DFT results

Crystal, Space group, Case, measured, Method, Remark, Result
triclinic In7BiO12, P1, on the lattice of BiSb7O12, -, optPBE-vdW, -, calculated lowest direct bandgap 0.712 eV
orthorhombic Sn4S3Se, Amm2, -, "SnS0.75Se0.25 (alloy, orthorhombic, Pnma): smallest direct gap = 1.2 eV (film, UV-Vis transmission)", DFT-HSE06, -, calculated lowest direct bandgap 0.974 eV
trigonal Ca2H3Br, P-3m1, +1.6% uniaxial strain along [0001], -, DFT-HSE06, -, calculated lowest direct bandgap 2.901 eV; strain energy per atom 0.845 meV/atom; axial stress under uniaxial loading (tensile positive) 1.239 GPa
rhombohedral RbYIn2Cl6, R3, -, -, DFT-HSE06, -, calculated lowest direct bandgap 4.773 eV; hole effective mass (harmonic mean over directions) 2.285 m0
rhombohedral Pb5Se4Te, R3m, -, -, PBEsol0, -, calculated lowest direct bandgap 2.305 eV
orthorhombic CsHg2InTe4, I222, -, -, PBEsol+D3(BJ), doubtful: it relaxed to a cell whose proportions differ from the given one's by over 8%, calculated lowest direct bandgap 0.899 eV
C3Cl6, P-1, -, -, sX-LDA, -, calculated lowest direct bandgap 4.108 eV
tetragonal CsK2AsO4, I-42m, -, -, DFT-HSE06, -, calculated lowest direct bandgap 5.218 eV
triclinic Au2HgSiSeTe3, P1, on the lattice of Ag2HgSiSeTe3, -, DFT-PBEsol, -, calculated lowest direct bandgap 0.266 eV
CuAu-ordered Ga2PAs, -, +2% biaxial strain in the (001) plane, "GaP0.5As0.5 (alloy, F-43m): smallest direct gap = 2.04 eV (polycrystal, 1e+17 carriers per cm³, 300 K, electroreflectance)", HSE06@PBE, -, calculated lowest direct bandgap 1.605 eV
monoclinic Ag3HfF7, Cm, -1.2% uniaxial strain along [100], -, DFT-r2SCAN, -, calculated lowest direct bandgap 1.971 eV
orthorhombic KCNSe, Pbcm, -, -, HSE06@PBE, -, calculated lowest direct bandgap 4.740 eV
tetragonal Ba4AsTe2I, I4/mmm, -, -, GW (G0W0@r2SCAN), -, calculated lowest direct bandgap 1.750 eV
monoclinic Bi2SSe2, C2/m, at 0.5 GPa, -, DFT (LDA), -, calculated lowest direct bandgap 0.817 eV
rhombohedral Sn2Pb3S2Se3, R3m, -, -, AM05, doubtful: the gap is so narrow that the bands may be crossed or inverted, calculated lowest direct bandgap 0.101 eV
triclinic C5H4N2O3Se2, P-1, -, -, TASK, -, calculated lowest direct bandgap 2.977 eV
tetragonal SrCu2O4, I41/a, +3.6% shear strain between [110] and [001], -, DFT-PBEsol, -, calculated lowest direct bandgap 0.720 eV
BiZnPTe, R-3m, on the lattice of YZnPTe, -, vdW-DF-C09, -, calculated lowest direct bandgap 0.447 eV
GaAl5P6, P31m, -0.5% uniaxial strain along [11-20], -, HSE06@PBE, -, calculated lowest direct bandgap 2.889 eV
ZrS3, P21/m, +2.25% shear strain between [001] and [010], "unstrained ZrS3 (ZrSe3 type, P21/m): smallest direct gap = 2.57 eV (single crystal, E perpendicular to b, optical absorption)", DFT (LDA), -, calculated lowest direct bandgap 0.991 eV
trigonal AlGaN2, P3m1, -2.4% uniaxial strain along [11-20], -, SCAN0, -, calculated lowest direct bandgap 4.715 eV
C4H12I4N2, P-1, at 3 GPa, -, HSE06+D3, -, calculated lowest direct bandgap 2.703 eV; hole effective mass (harmonic mean over directions) 1.141 m0
36H-SiC, P3m1, -2.25% biaxial strain in the (0001) plane, "unstrained SiC (cubic, F-43m): smallest direct gap = 6.0 eV (300 K)", DFT-PBEsol, -, calculated lowest direct bandgap 2.799 eV
triclinic C4Cl4S3, P-1, -0.75% biaxial strain in the (001) plane, -, HSE06+D3, -, calculated lowest direct bandgap 3.331 eV; strain energy per atom 0.206 meV/atom; direction-averaged in-plane stress σip (positive for tension) -0.101 GPa
triclinic La4Sc3InO12, P-1, -, -, DFT-HSE06, -, calculated lowest direct bandgap 6.141 eV
rhombohedral YSc2Ga2N5, R3m, -, -, HSEsol, -, calculated lowest direct bandgap 2.473 eV
beta-Ga2Se3, Cc, +3.6% shear strain between [100] and [010], "unstrained Ga2Se3 (β, Cc): band gap = 1.98 eV (300 K, electrical)", TM, -, calculated lowest direct bandgap 1.416 eV
trigonal ScIn6GaN8, P3m1, -, -, SOGGA11-X, -, calculated lowest direct bandgap 3.007 eV; median optical transition energy 8.629 eV
rhombohedral GaAl4P4As, R3m, -, -, vdW-DF3-opt1, -, calculated lowest direct bandgap 1.749 eV
trigonal Li3AgLu4S8, P-3m1, -, -, DFT-HSE06, -, calculated lowest direct bandgap 2.534 eV; median optical transition energy 7.130 eV
monoclinic Ag2SiSe3, P21/c, -, -, HSEsol, -, calculated lowest direct bandgap 1.722 eV
tetragonal CBr4, I-42m, at 2 GPa, -, rVV10, -, calculated lowest direct bandgap 2.258 eV